{"compound": "Y2AlBN4", "space_group": "Cm", "system": "at 2.5 GPa", "method": "GLLB-SC", "hole effective mass (harmonic mean over directions) [mₑ]": 1.961}
{"compound": "ordered InSe₀.₅S₀.₅", "space_group": "R3m, #160", "method": "PBE+D3(BJ)", "remark": "without LO-TO splitting", "highest Γ-point phonon frequency [cm-1]": 261}
{"compound": "M-yttrium niobate", "system": "uniaxial strain ε = -2.4% along [100]", "observed": "YNbO4 (C2/c): a = 7.645, b = 10.999, c = 5.317 Å (structure refinement by Weitzel & Schröcke, on the paper's own axes); unstrained YNbO4 (C2/c): density 5.52 g/cm³", "method": "PBEsol", "cell parameter a [Å]": 6.828, "cell length b [Å]": 10.96, "lattice constant c [Å]": 5.026, "density ρ [g/cm3]": 5.676, "⟨d_NN⟩ [Å]": 1.951, "minimum distance from O to its nearest neighbors [Å]": 1.852}
{"compound": "Fe2CoNi", "space_group": "P4/mmm", "system": "at 7.5 GPa", "method": "PBEsol", "relative volume variation [%]": -3.211}
{"compound": "ordered In₀.₂₅Ga₀.₇₅Te", "space_group": "P3m1, #156", "method": "HSE06", "computed band gap E_g [eV]": 0.90}
{"compound": "Fe3CoNi8", "space_group": "P2/m", "system": "+3% biaxial strain in the (010) plane", "method": "MACE-MPA-0 (machine-learned potential)", "volume [Å3/atom]": 11.5}
{"compound": "RuPtCu₂Al₈", "space_group": "C2, #5", "system": "under biaxial strain of -0.5% in the (001) plane", "method": "PBE", "maximum first-shell bond length around copper [Å]": 2.618, "strain along the (001) plane normal [%]": 0.651}
{"compound": "ordered ZnSe₀.₂₅S₀.₇₅", "space_group": "P4̄3m, #215", "system": "under an applied pressure of 5 GPa", "method": "PBEsol", "remark": "without LO-TO splitting", "highest Γ-point phonon frequency [cm-1]": 339}
{"compound": "BaZrIn₆", "space_group": "P4/mmm, #123", "system": "[001] axis strained by +2%, remaining dimensions unchanged", "method": "revPBE", "density of states N(E) averaged over approximately E_F ± 0.2 eV [states/eV per atom]": 0.552, "strain energy [meV per atom]": 2.307, "uniaxial stress σ (positive in tension) [GPa]": 1.185}
{"compound": "KRbAu₂O₄", "space_group": "Amm2, #38", "method": "PBEsol", "ΔE_f [eV/atom]": -0.86}
{"compound": "Ga2SbF", "space_group": "P-6m2", "method": "rev-vdW-DF2", "volume [Å3/atom]": 24.9}
{"compound": "WMoS₃Se", "space_group": "P3m1, #156", "system": "under biaxial strain of +1% in the (0001) plane", "method": "rev-vdW-DF2", "volume [Å3/atom]": 18.8}